HSE06+D3 gives RbBiS$_2$ (R$\bar{3}$m, rhombohedral) a volume per atom of 27.2 Å^3/atom.

hybrid DFT (HSE06) predicts that CsAu3S2 (P-3m1) has a volume per atom of 33.1 Å^3/atom. Experimentally, it has a volume of 28.11 Å³/atom (diffraction).

r2SCAN+rVV10 predicts that Sn2OI2 (C2/m) has a volume per atom of 35.9 Å^3/atom.

r2SCAN+rVV10 predicts that TlCuF$_6$ (R$\bar{3}$, rhombohedral) has a volume per atom of 12.5 Å^3/atom.

DFT (r2SCAN) predicts that CsKFe$_2$O$_4$ (I$\bar{4}$, tetragonal) has a volume per atom of 17.1 Å^3/atom.

DFT (r2SCAN) predicts that Ta$_5$Os$_3$C (P6$_3$/mcm, hexagonal) has a volume per atom of 15.4 Å^3/atom.

r2SCAN+rVV10 gives antiperovskite Sr$_3$SbN (Pm$\bar{3}$m, cubic) a volume per atom of 27.5 Å^3/atom.

DFT (r2SCAN) gives RbKGa$_2$H$_4$ (Amm2, orthorhombic) a volume per atom of 19.0 Å^3/atom.

r2SCAN+U predicts that K3U4O12 (R-3m) has a volume per atom of 19.5 Å^3/atom.

DFT (r2SCAN) gives SrPa$_2$O$_6$ (Pnma, orthorhombic) a volume per atom of 16.3 Å^3/atom.

DFT (r2SCAN) gives Li$_3$Mg$_4$Al$_3$O$_{10}$ (C2/m, monoclinic) a volume per atom of 8.5 Å^3/atom.

PBE+U predicts that LiFe$_3$O$_6$ (R3, rhombohedral) has a volume per atom of 10.1 Å^3/atom.

r2SCAN+rVV10 gives GdRh$_3$Te$_6$ (R$\bar{3}$, rhombohedral) a volume per atom of 26.9 Å^3/atom.

DFT (r2SCAN) gives ZnW$_2$O$_6$ (P4$_2$/mnm, tetragonal) a volume per atom of 10.9 Å^3/atom.

DFT (r2SCAN) predicts that Ba3Au (P6322) has a volume per atom of 53.5 Å^3/atom.

DFT (r2SCAN) gives NaAgZr$_2$F$_{11}$ (P$\bar{1}$, triclinic) a volume per atom of 14.9 Å^3/atom. As measured, it has a volume of 14.99 Å³/atom (diffraction).